First-principles data

compound, symmetry, system, functional, remark, calculated smallest direct gap [eV], experimental value
NaAlSi(100) slab, P4/nmm, 8.2 Å slab, RPBE, doubtful: the gap is so narrow that the bands may be crossed or inverted, 0.136, -
KCaCO₃F(112̄0) slab, P6̄m2, 12.9 Å slab, r²SCAN, -, 4.686, -
Te₁₁Se, C2, -, revPBE, doubtful: the gap is so narrow that the bands may be crossed or inverted, 0.067, -
In₃Ga₂As₅(100) slab, I4̄m2, 6.4 Å slab, LAK, -, 1.109, -
Ga₃PSb₂(100) slab, Imm2, 8.3 Å slab, HSE06@PBE, -, 1.554, -
MoSSe, P-3m1, -, SCAN, -, 1.677, -
cubic Ag2O, Pn-3m, "(111) surface, 10.9 Å film", PBE+D3(BJ), -, 0.412, Ag2O (Pn-3m): band gap 1.46 eV (p-type)
PdAs₂, C2/c, -, LDA, -, 0.470, -
Janus SnSSe, P3m1, -, GLLB-SC, -, 2.095, -
MgZnSe2, P3m1, "(11-20) surface, 4.1 Å film", HSE06@PBE, -, 3.868, -
Sn₂SeTe(112̄0) slab, R3̄m, 4.3 Å slab, HSE06, -, 1.649, -
GaAl₂As₃, I4̄m2, -, PBE, -, 1.100, -
CuPt-type InAlP₂(112̄0) slab, -, 4.0 Å slab, r2SCAN+SOC, -, 2.471, "Al0.5In0.5P (alloy, F-43m): smallest direct gap 2.69 eV (film, 5 K)"
orthorhombic GeS, Pnma, "two-dimensional (2D) nanosheet, number of layers: 4", PBE0@PBE, -, 2.590, "bulk GeS (Pnma): smallest direct gap 1.7 eV (single crystal, 20 K, photoreflectance)"
Cs₂PtC₂, P3̄m1, -, LAK, -, 1.459, -
MgZn₃O₄, P3m1, -, HSE06, -, 2.921, "MgZn3O4 (alloy, P63mc): band gap 3.83 eV (film, optical absorption)"